First-principles data

Formula & Symmetry & Case & Theory & Remark & Formation energy per atom [eV atom⁻¹] & lab value \\
\hline
Ta3Sn & Pm-3n & - & GGA-PBEsol & - & -0.08 & - \\
SnTiSe$_{4}$ & Imma, no. 74 & - & SevenNet-0 (machine-learned potential) & - & -0.77 & - \\
Ge$_{4}$SSe$_{2}$Te & - & 2D form & SevenNet-l3i5 (machine-learned potential) & - & -0.15 & - \\
NiCu$_{2}$O$_{4}$ & Imma, no. 74 & - & GGA-PBEsol & doubtful: it includes the strain energy of another functional's geometry & -0.69 & - \\
IrNiSi & P-62m & - & PET-OMat-S (machine-learned potential) & - & -0.52 & - \\
wurtzite indium nitride & P6$_{3}$mc, no. 186 & - & revPBE+D3(BJ) & doubtful: it includes the strain energy of another functional's geometry & -0.06 & formation enthalpy = -4.8 kcal/mol (298 K) \\
rutile titanium dioxide & - & - & GGA-PBE & doubtful: it includes the strain energy of another functional's geometry & -3.03 & formation enthalpy = -218 kcal/mol, or -3.151 eV/atom (rutile, 298 K) \\
SnZrSe$_{4}$ & P2/m, no. 10 & 2D form, 1 layer & DFT-LDA & doubtful: it includes the strain energy of another functional's geometry & -0.77 & - \\
AgNaO & F$\bar{4}$3m, no. 216 & - & r²SCAN & doubtful: it includes the strain energy of another functional's geometry & -0.64 & - \\
Ti$_{2}$GeO$_{6}$ & C2, no. 5 & - & GGA-PBE & - & -2.49 & - \\
AlIn$_{2}$Sb$_{3}$ & P3m1, no. 156 & - & r²SCAN & - & -0.23 & - \\
WTaO$_{3}$ & Cm, no. 8 & - & DFT-LDA & - & -2.42 & - \\
zinc-blende GaP & F-43m & - & GGA-PBEsol & - & -0.38 & formation enthalpy = -103.2 kJ/mol (298 K, tin solution calorimetry) \\
SnSi$_{2}$O$_{6}$ & C2, no. 5 & - & MACE-MPA-0 (machine-learned potential) & - & -2.47 & - \\
GaIn$_{3}$Se$_{3}$S & Cm, no. 8 & 2D form, 1 layer & r2SCAN+D4 & doubtful: it includes the strain energy of another functional's geometry & -0.63 & - \\
Cs6O2ICl & P-6m2 & - & DFT-LDA & doubtful: it includes the strain energy of another functional's geometry & -1.47 & - \\
Ge$_{3}$Si$_{2}$C & Imm2, no. 44 & - & GGA-PBE & doubtful: it includes the strain energy of another functional's geometry & 0.36 & - \\
W$_{2}$MoHf$_{3}$N$_{6}$ & P$\bar{6}$2m, no. 189 & - & rSCAN & doubtful: it includes the strain energy of another functional's geometry & -1.00 & - \\
demicheleite-(Br) (bismuth sulfobromide) & - & - & PBE+D3(BJ) & - & -0.73 & formation enthalpy = -0.5811 eV/atom (powder, 298 K, decomposition pressure measurements) \\
AgAu$_{4}$ & Immm, no. 71 & - & PET-OMAD-S (machine-learned potential) & - & -0.02 & - \\
HgCo$_{2}$Ti & Fm$\bar{3}$m, no. 225 & - & PET-OMat-S (machine-learned potential) & - & 0.01 & - \\
HgAu$_{2}$SiTe$_{4}$ & I$\bar{4}$2m, no. 121 & - & DFT-LDA & - & -0.04 & - \\
HfSnS2Se2 & Pm & sheet, 1 layer & optB86b-vdW & doubtful: it includes the strain energy of another functional's geometry & -0.87 & - \\
W$_{2}$MoTi$_{3}$Se$_{12}$ & P$\bar{6}$2m, no. 189 & - & r2SCAN+rVV10 & - & -0.90 & - \\
TiAlGa$_2$O$_6$ & #146 & - & MACE-MPA-0 (machine-learned potential) & - & -2.50 & - \\
SiC2 & P-3m1 & - & rev-vdW-DF2 & doubtful: it includes the strain energy of another functional's geometry & 0.36 & - \\
SnCdS$_{3}$ & R$\bar{3}$, no. 148 & - & GGA-PBE & - & -0.43 & - \\
NbTaY$_{2}$O$_{8}$ & C2, no. 5 & - & MACE-MPA-0+D3(BJ) (machine-learned potential) & - & -3.40 & - \\
WMoV$_{2}$Li$_{4}$O$_{8}$ & P$\bar{1}$, no. 2 & - & r²SCAN & - & -2.20 & - \\
BiSbS$_{2}$I$_{2}$ & Pmn2$_{1}$, no. 31 & - & r2SCAN+D3(BJ) & - & -0.60 & - \\
PdNa$_{2}$H$_{4}$ & I4/mmm, no. 139 & - & RPBE & - & -0.21 & - \\
CoYSrO$_{4}$ & I4mm, no. 107 & - & GGA-PBEsol & - & -2.50 & - \\